Computed values

## GaAuPo₂ (space group I4̄2d)
r²SCAN+rVV10 results
volume: 32.9 Å³ per atom

## VO (space group Pmmn)
r²SCAN results
volume: 9.7 Å³ per atom
lab value: VO (Fm-3m): volume 8.57 Å³/atom (diffraction)

## φ-In₂Ag
r²SCAN results
volume: 22.4 Å³ per atom
lab value: volume 22.17 Å³/atom (diffraction)

## CuNa₅OTe₂ (space group P4mm)
r²SCAN results
volume: 28.1 Å³ per atom

## AlRe₃Si₃B₂ (space group Amm2)
r²SCAN results
volume: 11.6 Å³ per atom

## BiNbO4 (space group C2/c)
HSE06 results
volume: 13.1 Å³ per atom
lab value: BiNbO4 (P-1): volume 13.55 Å³/atom (diffraction)

## WAsSe (space group C2/m)
r²SCAN results
volume: 19.9 Å³ per atom

## thallium yttrium selenide (TlYSe₂) (space group R3m)
r²SCAN results
volume: 29.3 Å³ per atom

## barium indium oxide (Ba₃In₂O₆) (space group I4/mmm)
HSE06 results
volume: 17.3 Å³ per atom
lab value: volume 17.33 Å³/atom (diffraction)

## potassium palladium hydride (K₂PdH₂) (space group Fdd2)
r²SCAN results
volume: 23.9 Å³ per atom

## Hf₂BN (space group R3̄m)
r²SCAN results
volume: 12.7 Å³ per atom

## lithium vanadium molybdenum oxide (LiVMoO₆) (space group R3)
r²SCAN results
volume: 11.0 Å³ per atom

## scandium molybdenum boride (ScMoB₃) (space group Cmcm)
r²SCAN results
volume: 9.9 Å³ per atom

## lithium calcium gold germanide (LiCaAuGe) (space group F4̄3m)
PBEsol results
volume: 18.1 Å³ per atom

## TcSn₂ intermetallic (space group I4/m)
r²SCAN results
volume: 20.0 Å³ per atom

## zinc fluoride (ZnF₂) (space group I4₁/amd)
r²SCAN results
volume: 12.8 Å³ per atom
lab value: ZnF2 (P42/mnm): volume 11.55 Å³/atom (diffraction)

## sodium niobium oxide (NaNbO₃) (space group R3m)
r²SCAN+rVV10 results
volume: 12.4 Å³ per atom
lab value: NaNbO3 (Pbcm): volume 11.88 Å³/atom (diffraction)

## bcc Fe (space group Im-3m)
r²SCAN results
volume: 11.8 Å³ per atom
lab value: volume 11.77 Å³/atom (300 K, diffraction)

## La₂Lu₄Pd₂Ag₃ intermetallic (space group I4/mmm)
r²SCAN results
volume: 23.6 Å³ per atom

## tin tantalum molybdenum sulfide (Sn₂TaMoS₄) (space group P6̄m2)
rev-vdW-DF2 results
volume: 20.8 Å³ per atom

## beta-Mg2P2O7 (space group C2/m)
HSE06 results
volume: 10.7 Å³ per atom
lab value: volume 10.69 Å³/atom (diffraction)

## ordered Hf₀.₅Ti₀.₅Mo (space group Fm3̄m)
r²SCAN results
volume: 16.9 Å³ per atom

## KAg3O2 (space group Ima2)
r²SCAN results
volume: 18.1 Å³ per atom

## Zr₂PTe (space group P6₃/mmc), spin-paired calculation
r²SCAN results
volume: 21.6 Å³ per atom